Formula & Space group & Case & Theory & Remark & Result & experiment \\
\hline
Hf3TeS2H3Br3 & Cm & - & HSE06+D3 & - & energy of mixing from HfSHBr and HfTeHBr in the R3m structure 0.896 meV/atom & - \\
KH2N & P2_1/m & - & AM05 & without LO-TO splitting & top optical phonon 3350 cm-1 & highest zone-centre phonon = 3253 cm⁻¹ (powder, 295 K, ATR FT-IR) \\
BiFe2SbO8 & Immm & +1.6% [100] uniaxial strain & HSE06 hybrid DFT & - & net moment 0.0 μB/atom & - \\
Zr2HfSiC4 & P3m1 & (11-20) biaxial strain, ε = -0.75% & GGA-PBEsol & doubtful & mean electronic relative permittivity 15.48; long-wavelength refractive index (mean over directions) 3.934 & - \\
In2AlSbAs2 & P3m1 & - & vdW-DF-C09 & doubtful: it includes the strain energy of another functional's geometry & energy of formation -0.2 eV/atom & - \\
PbBaBO3Br & P3 & - & DFT-LDA & - & volume 21 Å³/atom & - \\
ordered Mg0.5Hg0.5S & P-4m2 & - & r2SCAN meta-GGA & - & energy of formation -0.9 eV/atom & - \\
Rh5Ti & Cmmm & at a pressure of 15 GPa & WC & - & density of states within about 0.2 eV of the Fermi level 1.013 states/eV per atom & - \\
WPt2Ni & I4/mmm & - & SevenNet-l3i5 (machine-learned potential) & - & lowest optical phonon at the zone centre (negative if imaginary) 105.1 cm⁻¹ & - \\
VBa2O4 & I4/mmm & (100) biaxial strain, ε = +3% & HSE03 & - & lowest optical phonon at the zone centre (negative if imaginary) -196.6 cm⁻¹ & - \\
Ca2LiNaAsP & Pmm2 & 1/1 SL & PET-OMat-S (machine-learned potential) & - & volume 25 Å³/atom & - \\
SnNi3 & I4/mmm & (110) biaxial strain, ε = -1% & r2SCAN meta-GGA & - & lowest optical phonon at the zone centre (negative if imaginary) 164.1 cm⁻¹ & - \\
In4BiSb3 & I4mm & - & HSE06+D3(BJ) & without LO-TO splitting & top optical phonon 159 cm-1 & - \\
delafossite CuLaO2 & - & +1% [11-20] uniaxial strain & MS1 & - & theoretical band gap 2.8 eV & - \\
Ga2InAs3 & I-4m2 & - & evGW@r2SCAN & - & theoretical smallest direct gap 1.047 eV & - \\
Cu3Ba2S5 & Cmmm & - & r2SCAN meta-GGA & - & volume 24 Å³/atom & - \\
Hg8S7Se & P3m1 & - & HSE12+SOC & - & theoretical band gap 0.2 eV & - \\
RuTiTe & F-43m & - & WC & - & volume 19 Å³/atom & - \\
Pd5V & Cmmm & - & GGA-PBEsol & without LO-TO splitting & top optical phonon 230 cm-1 & - \\
B8 BaO & - & (10-10) biaxial strain, ε = +2% & rigid-ion Morse (force field) & - & volume 21 Å³/atom & - \\
GaCd2CuS4 & I-4 & in the CuHg2GaS4 lattice & PET-OMAD-S (machine-learned potential) & without LO-TO splitting & top optical phonon 331 cm-1 & - \\
B-type Y2O3 & - & +2.25% [100] uniaxial strain & HSE06 hybrid DFT & - & theoretical band gap 5.6 eV & unstrained Y2O3 (Ia-3): band gap = 5.5 eV \\
In6PSb5 & C222 & sheared by +6.75% between the [100] and [010] axes & PET-MAD-S 1.6+D3(BJ) (machine-learned potential) & - & energy relative to the unstrained cell 13.30 meV/atom; shear stress 1.936 GPa & - \\
Ga2AlP2Sb & Cm & (100) biaxial strain, ε = +2% & GGA-PBEsol & without LO-TO splitting & top optical phonon 411 cm-1 & - \\